At the EAM (force field) level, L12 TiCo3 (Pm-3m) (+0.75% uniaxial strain along [111]) shows a volume per atom of 12.7 Å3/atom. Experimentally, unstrained TiCo3 (Pm-3m) has a volume of 11.80 Å³/atom (diffraction).

At the PBEsol level, BaCu₂P₂ (barium copper phosphide) (I4/mmm) (ε_biax = +3.6% in the (100) plane) shows an average DOS within approximately ±0.2 eV of the Fermi level of 0.496 states/eV per atom, a strain energy of 21.26 meV per atom and an average of the two in-plane principal stresses (tension taken as positive) of 4.926 GPa.

At the MACE-MPA-0 (machine-learned potential) level, intermetallic Fe₂Pd₃Pt₂Ni (Pmm2) shows a K_0 of 201 GPa.

According to PBEsol, Mn₄FeRu₃Ni₄Al₄ (P4̄3m) has an E_form of -0.31 eV per atom.

At the MN12-SX level, KLiTlAs (potassium lithium thallium arsenide) (R3m) shows a calculated bandgap of 0.98 eV.

At the LDA level, Cr3Sn (Pm-3n) shows an E_form of 0.23 eV per atom.

At the TM level, intermetallic AuCu₄In₃ (P3m1) (remark: doubtful: it includes the strain energy of another functional's geometry) shows an E_form of 0.19 eV per atom.

According to LDA, intermetallic PtMn (P4/mmm) (ε_biax = +3% in the (100) plane) has a calculated bandgap of 0.00 eV. In experiments on unstrained PtMn (P4/mmm), the band gap is 0 eV (metallic, no gap).

At the r2SCAN+D3(BJ) level, C₃H₇PO₂ (P1̄) (external pressure of 3 GPa) shows a calculated bandgap of 4.17 eV.

According to AM05, Li2InICl2 (I-42m) has a calculated smallest direct gap of 2.796 eV.

At the HSEsol level, a sheet of Sn2HfS6 shows a calculated bandgap of 1.82 eV.

According to rev-vdW-DF2, TiMoS₂Te₂ (P6̄m2) (ε_biax = +2.25% in the (0001) plane) has a magnetic moment of 0.04 μB per atom.

According to PBEsol, intermetallic Mn₂Fe₅Ga (I4/mmm) (remark: doubtful) has a magnetic moment of 1.27 μB per atom.

At the rev-vdW-DF2 level, TaSSe (R3m) shows a mass per unit volume of 7.816 g/cm^3, a nearest-neighbor distance averaged over all atoms of 2.519 Å, a cell parameter a of 3.382 Å, a unit-cell edge length c of 18.79 Å and an average Ta-site bond length (6 nearest neighbors) of 2.542 Å.

At the HSE03 level, intermetallic LuPd₄ (I4/m) shows a volume per atom of 16.6 Å3/atom.

At the PBEsol level, ordered GaP₀.₅Sb₀.₅ (P3m1) shows a stiffness matrix element C44 of 29.83 GPa, a Poisson's ratio (Hill) of 0.264, a H_V (empirical estimate) of 5.323 GPa, a longitudinal sound velocity v_l (polycrystalline) of 4.679 km/s, a transverse elastic wave velocity in the polycrystal of 2.650 km/s and a Θ_D (elastic) of 303.5 K.

According to PBEsol, Sc₄O₃ (scandium oxide) (I4/mmm) (same cell size and shape as Y₄O₃) has an average DOS within approximately ±0.2 eV of the Fermi level of 0.809 states/eV per atom.

According to MS0, VTiMoS₆ (vanadium titanium molybdenum sulfide) (P3m1) (same cell size and shape as WTiMoS₆) has a magnetic moment of 0.11 μB per atom.

At the PBEsol level, CdCoF₅ (cadmium cobalt fluoride) (Immm) ([010]–[001] shear strain: +2.4%) shows an average DOS within approximately ±0.2 eV of the Fermi level of 0.684 states/eV per atom, a largest local spin magnetic moment μ_spin of 2.978 Bohr magnetons, a strain energy of 0.033 meV per atom and a shear stress τ of 0.120 GPa.

At the r2SCAN+D3(BJ) level, Mo₂VReS₈ (molybdenum vanadium rhenium sulfide) (Imm2) (ε_biax = -1.2% in the (010) plane) shows a cell parameter a of 3.103 Å, a cell length b of 24.68 Å, a unit-cell edge length c of 5.384 Å, a mass per unit volume of 5.521 g/cm^3, a nearest-neighbor distance averaged over all atoms of 2.362 Å and a minimum first-shell distance around Re of 2.361 Å.

According to HSE06, intermetallic UGa₃ (Pm3̄m) has a volume per atom of 19.4 Å3/atom. As measured, UGa3 (Pm-3m) has a volume of 19.16 Å³/atom (diffraction).

At the LDA+U level, ordered CdMnS₀.₅Se₁.₅ (P1) shows a calculated bandgap of 1.10 eV.

At the r2SCAN level, Tl₂S (thallium sulfide) (P3̄m1) (same cell size and shape as Tl₂Se) shows a K_0 of 12 GPa.

According to vdW-DF2, TiMoSe₂Te₂ (C2/m) has an average DOS within approximately ±0.4 eV of the Fermi level of 0.738 states/eV per atom.

At the PET-OMAD-S (machine-learned potential) level, PbCd2SnSe4 (Fmmm) shows a transverse elastic wave velocity in the polycrystal of 1.769 km/s and a Θ_D (elastic) of 202.6 K.

According to SG4, Ba3NaTa4Ir4 (I4mm) has an E_form of -0.15 eV per atom.

According to r2SCAN+rVV10, intermetallic LaNiAl (C2/m) ([010]–[100] shear strain: +1.12%) has a calculated bandgap of 0.00 eV. Experiment gives unstrained LaNiAl (phase not stated) a band gap of 0 eV (a metal, no gap).

At the r2SCAN-L level, intermetallic TaPt₂Ni (I4/mmm) shows an average DOS within approximately ±0.2 eV of the Fermi level of 0.432 states/eV per atom, an average band velocity magnitude at E_F of 4.642 10⁵ m/s and a ΔE (vs. Pmmn phase) of 14.08 meV per atom.

According to r2SCAN, Ta2Mn4GeSi (P4/mmm) (remark: doubtful: it relaxed to a cell whose proportions differ from the given one's by over 8%) has a volume per atom of 14.1 Å3/atom.

At the PBEsol level, intermetallic TaRh (Pmma) shows an average DOS within approximately ±0.2 eV of the Fermi level of 0.958 states/eV per atom and an average band velocity magnitude at E_F of 4.134 10⁵ m/s.

According to PBEsol, Ta₄Fe₂NiPtSn₄ (I4̄) has a conduction-band effective mass of 0.80 m_0.

At the LAK level, intermetallic Pt₂Al₃ (P6₃/mmc) shows a volume per atom of 17.3 Å3/atom.